DFT results

At the GGA-PBEsol level, InGaAs2 (space group P3m1) shows a ΔEf of -0.22 eV per atom. At the PET-OMat-S (machine-learned potential) level, a two-dimensional crystal of WVSeS₃ shows a ΔEf of -0.81 eV per atom. According to GGA-PBEsol, a two-dimensional crystal of Ga₆Te₄SeS has a ΔEf of -0.38 eV per atom. At the GGA-PBE level, WMnCo₂P₂ (space group Pmn2₁, no. 31) (remark: doubtful: it includes the strain energy of another functional's geometry) shows a ΔEf of -0.52 eV per atom. At the GGA-PBE level, a two-dimensional crystal of PtSSe (space group P2₁/m, no. 11) (1 layer thick) (remark: doubtful: it includes the strain energy of another functional's geometry) shows a ΔEf of -0.39 eV per atom. According to PBE+D3(BJ), TiSSe (space group R3m) has a ΔEf of -1.14 eV per atom. At the GGA-PBEsol level, ordered LiAl₀.₇₅Ga₀.₂₅C (space group P-43m, no. 215) (remark: doubtful) shows a ΔEf of -0.07 eV per atom. At the MACE-MPA-0 (machine-learned potential) level, ordered Hf₀.₅Ti₀.₅GaAs (space group C2, no. 5) shows a ΔEf of -0.50 eV per atom. According to rVV10, 2H-TaS2 (space group P63/mmc) has a ΔEf of -1.16 eV per atom. As measured, TaS2 (P63/mmc) has a formation enthalpy of -354 kJ/mol (powder, Kubaschewski's thermochemical tables). According to SevenNet-l3i5 (machine-learned potential), ordered CeSn₀.₅Si₀.₅O₄ (space group I-4m2, no. 119) has a ΔEf of -2.70 eV per atom. At the GGA-PBEsol level, BAlN₂ (space group Pmn2₁, no. 31) shows a ΔEf of -1.15 eV per atom. At the RPBE level, NbMo (space group Pm-3m, no. 221) (remark: doubtful: it includes the strain energy of another functional's geometry) shows a ΔEf of -0.12 eV per atom. At the DFT-LDA level, SnBiSbS₄ (space group R3m, no. 160) shows a ΔEf of -0.43 eV per atom. According to PBE+D3(BJ), aluminum chloride (AlCl₃) (space group C2/m, no. 12) has a ΔEf of -1.66 eV per atom. As measured, it has a formation enthalpy of -704.3 kJ/mol (298.15 K, evaluated thermochemical table). According to GGA-PBEsol, CsRbZrF6 (space group P-3m1) has a ΔEf of -3.43 eV per atom. At the LAK level, ordered SrHf₀.₅Ti₀.₅O₃ (space group P4/mmm, no. 123) (remark: doubtful: it includes the strain energy of another functional's geometry) shows a ΔEf of -3.61 eV per atom. At the PET-MAD-S 1.6+D3(BJ) (machine-learned potential) level, BiSbSeTe₂ (space group Pm, no. 6) shows a ΔEf of -0.27 eV per atom. At the GGA-PBEsol level, CaCdSn₂O₆ (space group R3, no. 146) shows a ΔEf of -1.77 eV per atom. At the PET-OMat-S (machine-learned potential) level, YIn2Ga9N12 (space group P1) shows a ΔEf of -0.45 eV per atom. According to optB88-vdW, LiAg3Be4P4 (space group I4mm) (remark: doubtful: it includes the strain energy of another functional's geometry) has a ΔEf of -0.21 eV per atom. According to DFT-LDA, MoSeTe (space group Pmn2₁, no. 31) (remark: doubtful: it includes the strain energy of another functional's geometry) has a ΔEf of -0.42 eV per atom. At the PET-MAD-S 1.6+D3(BJ) (machine-learned potential) level, ordered Hf₀.₂₅Zr₀.₇₅SiS (space group I4mm, no. 107) shows a ΔEf of -1.43 eV per atom. At the r²SCAN level, Ge3Si7 (space group Imm2) (remark: doubtful: it includes the strain energy of another functional's geometry) shows a ΔEf of 0.02 eV per atom. At the GGA-PBE level, CoZn (space group P6/mmm, no. 191) shows a ΔEf of 0.11 eV per atom.